| Crystal | Space group | System | Functional | Computed bandgap [eV] | observed |
|---|---|---|---|---|---|
| SbSI | P21/m | -0.5% uniaxial strain along [100] | PBE+D3(BJ) | 1.32 | unstrained SbSI (phase not stated): optical gap = 1.92 eV (optical absorption) |
| InAl3Sb4 | Amm2 | +1% uniaxial strain along [001] | HSE06@PBE | 1.30 | - |
| ordered Ge<sub>0.5</sub>Si<sub>0.5</sub>S<sub>2</sub> | I-4 | uniaxial [110] strain of +1.2% | HSE06 hybrid DFT | 3.57 | - |
| Sn<sub>2</sub>SeH<sub>2</sub> | C2/m | - | r2SCAN meta-GGA | 0.65 | - |
| HfSnSi<sub>2</sub>O<sub>8</sub> | I-4m2 | shear strain of +1.5% between the [100] and [001] directions | HSE06@PBE | 4.40 | - |
| Cr<sub>2</sub>I<sub>2</sub>ClBr<sub>3</sub> | - | ultrathin sheet, biaxial in-plane strain ε = -0.5% | SCAN | 2.05 | - |
| Mg<sub>2</sub>AsCl | R3m | +2.25% uniaxial deformation along [0001], cell otherwise fixed | HSEsol | 0.54 | - |
| argutite (GeO<sub>2</sub>) | - | uniaxial [100] strain of +0.8% | DFT (PBEsol) | 1.55 | unstrained GeO2 (rutile, P42/mnm): band gap = 4.68 eV (10 K, optical absorption) |